DFT results

* S3SeSn2 in Pm, two-dimensional (2D) nanosheet, 2 layers: PBE+D3(BJ) mean distance to the nearest neighbour 2.606 Å, height between the outermost atoms 9.066 Å, mean spacing of the layers 5.845 Å
* O8Ti3W in Cmmm, Ta replacing Ti (site 1 of 2), 1 in 6: r²SCAN+rVV10 density of states within about 0.4 eV of the Fermi level 0.483 states/eV per atom
* alpha-cristobalite O2Si, (001) surface, 8.8 Å film: HSE06@PBE ionization energy 9.45 eV; vs measured: O2Si (amorphous): ionisation energy = 9.4 eV
* SeV in P63/mmc, (10-10) surface, 12.7 Å film: PBE computed band gap 0.00 eV
* NbS3SeW, two-dimensional (2D) nanosheet: PBEsol (remark: doubtful) work function 5.86 eV
* Br3Sb in R-3, two-dimensional (2D) nanosheet, 2 layers: PBE0@PBE computed smallest direct gap 4.345 eV
* As2Ga2InSb in C2: PBEsol volume 26.5 Å³/atom
* O4TaY in P21: PBE (remark: doubtful: it includes the strain energy of another functional's geometry) energy of formation -3.17 eV/atom; vs measured: O4TaY (M' monoclinic, P2/c): formation enthalpy = -2067 kJ/mol (powder, 298 K, oxide melt solution calorimetry with literature oxide enthalpies)